Al3 Ni1 Y3 Zn2 (P-62m), -2% uniaxial deformation along [0001]
functional: MACE-MPA-0 (machine-learned potential)
average volume per atom: 20 A^3/atom

As2 Ba4 S1 (Fd-3m), in the Ba4P2S lattice
functional: PET-OMAD-S (machine-learned potential)
bulk modulus B: 34 GPa

Be1 Mg3 Se1 Te3 (Amm2)
functional: MACE-MPA-0+D3(BJ) (machine-learned potential)
GH: 16.66 GPa
Young's modulus (Voigt–Reuss–Hill average): 45.33 GPa
Poisson's ratio from the Hill-averaged bulk and shear moduli: 0.360
vL (polycrystal): 4.368 km s⁻¹
vt (polycrystal): 2.041 km s⁻¹
elastic Debye temperature θD: 224.7 K

C14H10N4S4 (C2/m)
functional: r2SCAN+D3(BJ)
enthalpy of formation: 0.1 eV atom⁻¹

Fe4 Pd1 Sc5 (P4/mmm)
functional: BEEF-vdW
N(E) within ~0.2 eV of EF: 1.003 states/eV per atom
spin polarization around the Fermi energy: -39.60 %
highest spin moment of any atom: 2.109 μ_B

Cd7 Se6 Te1 (R3m)
functional: Stillinger-Weber (force field)
remark: without LO-TO splitting
highest optical phonon frequency at Γ: 256 cm^-1

SrGeN2O8 (C2/m)
functional: SOGGA11
average volume per atom: 12 A^3/atom

L12 Pt3Sn (Pm-3m)
functional: vdW-DF-cx
N(E) within ~0.2 eV of EF: 0.302 states/eV per atom
average electron speed at the Fermi level: 3.063 10⁵ m/s

Al1 Ga1 Ni3 Ta1 (Pmma)
functional: MACE-MPA-0 (machine-learned potential)
average volume per atom: 13 A^3/atom

Ag1 In1 Sn1 (R3m)
functional: DFT-PBEsol
remark: doubtful: it relaxed to a cell whose proportions differ from the given one's by over 8%
enthalpy of formation: 0.0 eV atom⁻¹

Al1 Co1 N1 O1 (Pmc21)
functional: DFT-PBEsol
remark: not the ground state
magnetic moment per atom: 0.7 μ_B/atom

Ca1 O3 Se1 (P21/c), +0.75% equibiaxial strain in (010)
functional: DFT (LDA)
theoretical min. direct gap: 4.321 eV

B2 Mg1 S4 (I4/m)
functional: hybrid DFT (HSE06)
average electron effective mass: 0.63 mₑ

Mg1 Na2 S4 Sn1 (P-42m)
functional: evGW@r2SCAN
theoretical min. direct gap: 4.264 eV

Mo2 O8 Pb1 Sr1 (I-4), in the CaPbMo2O8 lattice
functional: hybrid DFT (HSE06)
theoretical min. direct gap: 4.423 eV
mh* (harmonic average over directions): 1.679 mₑ

La1 Ni1 O3 (Pm-3m)
functional: r2SCAN+rVV10
N(E) within ~0.2 eV of EF: 0.232 states/eV per atom

K2PdO2 (Cmc21)
functional: hybrid DFT (HSE06)
RI at 589 nm: 1.997
RI at 193 nm: 2.429
extinction coefficient at 193 nm: 0.856

CoNi4Au3 (Cmmm)
functional: PBEsol+DMFT
largest long-lived d-shell local moment in the paramagnetic state: 1.680 μ_B
instantaneous d-shell moment (maximum over sites): 1.882 μ_B

Fe3 Mn2 Ni1 Pt2 (Pmm2)
functional: DFT-PBEsol
remark: not the ground state; doubtful: it relaxed to a cell whose proportions differ from the given one's by over 8%
N(E) within ~0.2 eV of EF: 1.312 states/eV per atom
spin polarization around the Fermi energy: -15.21 %
highest spin moment of any atom: 2.925 μ_B

Nb6MoCo5 (Immm)
functional: DFT-PBEsol
average volume per atom: 14 A^3/atom

C29H23OP (Cc)
functional: TASK
theoretical energy gap: 4.2 eV

Ag2 Ba1 (P6/mmm)
functional: PET-OMAD-S (machine-learned potential)
average volume per atom: 28 A^3/atom
measured: Ag2 Ba1 (Imma): volume = 27.99 Å³/atom (293 K, diffraction)

Hf1 O4 Si1 (F-43m), -1.2% uniaxial deformation along [110]
functional: DFT (r2SCAN)
E(ε) − E(0): 0.710 meV per atom
uniaxial stress σ (positive in tension): -0.818 GPa

Lu3MoO (R-3c)
functional: PBEsol+DMFT
theoretical energy gap: 0.0 eV

Cd1 Pb4 S4 Te1 (I4/m)
functional: hybrid DFT (HSE06)
remark: doubtful: it includes the strain energy of another functional's geometry
enthalpy of formation: -0.5 eV atom⁻¹

CdGa2O4 spinel, at p = 4 GPa
functional: hybrid DFT (HSE06)
average volume per atom: 11 A^3/atom

B3 Re1 U1 (P63/mmc), under biaxial strain of +3.6% in the (0001) plane, other dimensions fixed
functional: hybrid DFT (HSE06)
N(E) within ~0.2 eV of EF: 0.240 states/eV per atom
E(ε) − E(0): 59.82 meV per atom
half-trace of the in-plane stress tensor (compression negative): 22.21 GPa

Ni1 Pt1 (P213)
functional: PET-OMat-S (machine-learned potential)
remark: doubtful: the cell is unstable against strain in DFT
elastic constant C11: 95.74 GPa
elastic constant C12: 262.2 GPa
elastic constant C44: -33.31 GPa

Co5 Fe1 Mg2 (I4/mmm)
functional: MACE-MPA-0 (machine-learned potential)
remark: without LO-TO splitting
highest optical phonon frequency at Γ: 332 cm^-1

Au2 Ca1 Si2 (I4/mmm)
functional: OFR2
remark: doubtful: it includes the strain energy of another functional's geometry
enthalpy of formation: -0.5 eV atom⁻¹

LaY2B6 (R-3m), +2% biaxial strain in the (0001) plane
functional: HSEsol
N(E) within ~0.2 eV of EF: 0.328 states/eV per atom

LaFe2Ga (P63/mmc)
functional: WC
magnetic moment per atom: 0.9 μ_B/atom